At the r2SCAN level, trigonal SnSi5C4Ge2 [#156] shows a mean atomic volume of 14.4 Å³/atom.
According to mBJ, monoclinic Cd2Mg4SOTe4 [#5] (remark: doubtful) has a mh* (harmonic average over directions) of 0.541 m0.
At the HSE06 level, rhombohedral Cd2Be3S2Te3 [#160] shows a theoretical minimum direct band gap of 0.975 eV.
According to r2SCAN, monoclinic Mg4CdZnO6 [#12] has a mean atomic volume of 10.0 Å³/atom.
At the rVV10 level, monoclinic ZnWSe4 [#15] (at 1.5 GPa) shows a lowest zone-centre optic mode frequency (negative when imaginary) of 26.65 cm^-1.
According to r2SCANh, orthorhombic Au2POF5 [#44] (same cell size and shape as Ag2POF5) has a theoretical minimum direct band gap of 2.148 eV.
According to r2SCAN, Ca2Ni [I4/mcm] has a density of states within about 0.2 eV of the Fermi energy of 0.613 states/eV per atom, a Drude plasma energy ħω_p averaged over directions of 3.263 eV, a basal-plane Drude plasma energy ħω_p of 3.055 eV, an intraband plasma energy for polarisation parallel to the c axis of 3.643 eV, a ρ0λ averaged over transport directions of 19.56 10⁻¹⁶ Ω m² and a ρλ perpendicular to the c-axis of 22.02 10⁻¹⁶ Ω m².
At the Stillinger-Weber (force field) level, trigonal HgZn3STe3 [#156] (under biaxial strain of +2.4% in the (10-10) plane) shows a mean atomic volume of 27.7 Å³/atom.
According to SG4, tetragonal Au2ZnGeS4 [#121] has a theoretical energy gap of 0.00 eV.
At the HSE06 level, hexagonal TiAu2Ga [#194] shows a theoretical energy gap of 0.00 eV.
At the TPSSh level, monoclinic titanium dioxide [#12] shows a theoretical minimum direct band gap of 3.666 eV. In the lab, TiO2 (anatase, I41/amd) shows a smallest direct gap of 3.5 eV.
According to r2SCAN, layered hexagonal scandium nitride has a mean atomic volume of 13.5 Å³/atom. In experiments on ScN (Fm-3m), the volume is 10.94 Å³/atom (diffraction).